Calculations on rhombohedral Ru₂CO in R3m with LDA yield an average volume per atom of 10.3 Å^3/atom.
With PBEsol+DMFT, we obtain for trigonal KRhSe₂ in P3̄m1 a largest long-lived d-shell local moment in the paramagnetic state of 0.024 Bohr magnetons and a largest unscreened (instantaneous) d-shell local moment of 1.165 Bohr magnetons.
With r2SCAN, we obtain for orthorhombic ZrTi₅AgIn in Pmm2 a near-Fermi-level density of states (DOS, window half-width ≈ 0.4 eV) of 1.104 states/eV per atom, a highest Γ-point phonon frequency of the simulation cell of 303.6 cm-1 and a mixing energy relative to Zr₆AgIn and Ti₆AgIn in the Pm3̄ structure of 23.61 meV atom⁻¹.
Calculations on SiSbSe3 in R-3 with HSE06+D3(BJ) yield an average volume per atom of 24.7 Å^3/atom.
Calculations on trigonal copper germanium sulfide in P31m (using the Cu₂GeSe₃ cell parameters) with r2SCAN (remark: doubtful: a control may not isolate what it is meant to, or may not be quite as described) yield a near-Fermi-level density of states (DOS, window half-width ≈ 0.4 eV) of 0.431 states/eV per atom.
Calculations on NbV2C2 in R-3m with r2SCAN-L yield a ΔHf of -0.58 eV atom⁻¹.
With PBEsol, we obtain for tetragonal ordered Sr₂Zn₀.₅Mg₀.₅ in P4/mmm an average volume per atom of 37.9 Å^3/atom.
Calculations on wurtzite cadmium selenide (uniaxial strain ε = +1.5% along [112̄0]) with bond-order (force field) yield an average volume per atom of 27.7 Å^3/atom. When unstrained CdSe (P63mc) is measured, the volume is 28.05 Å³/atom (diffraction).
Calculations on rhombohedral Hf₂TaV₃N₆ in R32 with SevenNet-l3i5 (machine-learned potential) yield a ΔHf of -1.21 eV atom⁻¹.
With PBEsol, we obtain for cubic mercuric telluride in F4̄3m (biaxially strained by +2.4% in the (001) plane) a lowest Γ-point phonon frequency excluding acoustic modes (imaginary reported as negative) of 102.9 cm-1.
With r2SCAN+D3(BJ)-ATM, we obtain for tetragonal Ba₃Sc₂Cu₂O₅S₂ in I4/mmm (uniaxial [001] strain of -2.25%, laterally clamped) a lowest Γ-point phonon frequency excluding acoustic modes (imaginary reported as negative) of 48.65 cm-1, a mean electronic dielectric constant ε∞ of 5.411 and a direction-averaged n(0) of 2.326.
With GFN1-xTB (tight binding), we obtain for orthorhombic B₂NP in Pmc2₁ (biaxially strained by +1.2% in the (001) plane) an elastic strain energy of 4.646 meV atom⁻¹ and an average in-plane stress (σxx + σyy)/2 (tensile > 0) of 6.879 GPa.
Calculations on hexagonal dinickel germanide in P6₃/mmc (biaxially strained by -1% in the (0001) plane) with PBEsol (remark: without LO-TO splitting) yield a highest-frequency Γ mode without LO–TO splitting of 316 cm-1.
With SOGGA, we obtain for tetragonal NiAg₈ in I4/mmm a near-Fermi-level density of states (DOS, window half-width ≈ 0.2 eV) of 0.333 states/eV per atom.
With HISS, we obtain for monoclinic Cs₂KLa₃Te₆ in C2/m (using the Cs₂KAc₃Te₆ cell parameters) a computed Eg (direct) of 2.852 eV.
With PBEsol, we obtain for MgTaF6 in Fm-3m a bulk elastic modulus of 80 GPa.
Calculations on rhombohedral NaIBr₂ in R3̄m with PBEsol yield a directionally averaged hole effective mass (harmonic mean) of 1.393 m0, a C11 of 11.28 GPa, a C12 of 7.66 GPa, a C13 of 12.69 GPa and a C33 of 52.18 GPa.
Calculations on wurtzite zinc(II) oxide with PBEsol yield a lowest Γ-point phonon frequency excluding acoustic modes (imaginary reported as negative) of 94.81 cm-1, a κl,avg (300 K) of 47.20 W/mK, a κL (⊥ c, 300 K) of 45.03 W/mK, a κph ∥ c at room temperature of 51.55 W/mK and a directionally averaged lattice thermal conductivity at room temperature without isotope scattering of 52.54 W/mK. Experimentally, it has a thermal conductivity of 0.6 W/(cm K), or 60 W/(m K), a thermal conductivity of 60 W/(m K) (wurtzite, in the basal plane) and a thermal conductivity of 54 W/(m K) (single crystal, along c, 300 K).
With SevenNet-l3i5 (machine-learned potential), we obtain for cubic ZrIrLiAl in F4̄3m a C11 of 125.4 GPa, a C12 of 136.1 GPa and a C44 of 71.07 GPa.
Calculations on monoclinic silver metasilicate in P2₁/c with PBEsol yield a mean radius of the first coordination shell around the oxygen site of 1.660 angstrom.
Calculations on MgSnAsP in I212121 with LDA yield an average volume per atom of 25.4 Å^3/atom.
Calculations on NbCo4Al in F-43m (+1.5% uniaxial strain along [001], other dimensions held) with HSE06 yield a lowest Γ-point phonon frequency excluding acoustic modes (imaginary reported as negative) of -37.55 cm-1.
Calculations on rhombohedral Pb₃Hg₂SSe₄ in R3m with HSE06 yield an effective mass of electrons of 0.14 m0.
Calculations on tetragonal Li₂MgCdSb₂ in P4̄m2 with PBEsol (remark: without LO-TO splitting) yield a highest-frequency Γ mode without LO–TO splitting of 322 cm-1.
Calculations on orthorhombic gallium tantalate in Cmmm with LDA yield a shear sound speed (polycrystalline) of 3.599 km/s and a Debye characteristic temperature from elastic data of 543.6 K.
With r2SCAN+D3(BJ), we obtain for monoclinic Na₂H₂S in C2/c a mean electronic dielectric constant ε∞ of 3.343 and a direction-averaged n(0) of 1.828.
With r2SCAN, we obtain for tetragonal Mg₂Zr₂Ga in I4/mmm a near-Fermi-level density of states (DOS, window half-width ≈ 0.2 eV) of 0.606 states/eV per atom.
Calculations on Pb2HfSnO6 in R3 with B3LYP yield a computed energy gap of 4.48 eV.
With PET-OMAD-S (machine-learned potential), we obtain for rhombohedral MgZnGe₂O₆ in R3 a shear sound speed (polycrystalline) of 3.750 km/s and a Debye characteristic temperature from elastic data of 582.0 K.
Calculations on Fe2CoPtNi2 in P4mm (-0.8% biaxial strain in the (110) plane) with r2SCAN (remark: without LO-TO splitting) yield a highest-frequency Γ mode without LO–TO splitting of 288 cm-1.
Calculations on tetragonal NaTl₂NbSe₄ in I4̄2m with PBEsol+DMFT yield a largest long-lived d-shell local moment in the paramagnetic state of 0.000 Bohr magnetons and a largest unscreened (instantaneous) d-shell local moment of 1.671 Bohr magnetons.
With HSE06, we obtain for Ti₂InN MAX phase a near-Fermi-level density of states (DOS, window half-width ≈ 0.2 eV) of 0.399 states/eV per atom.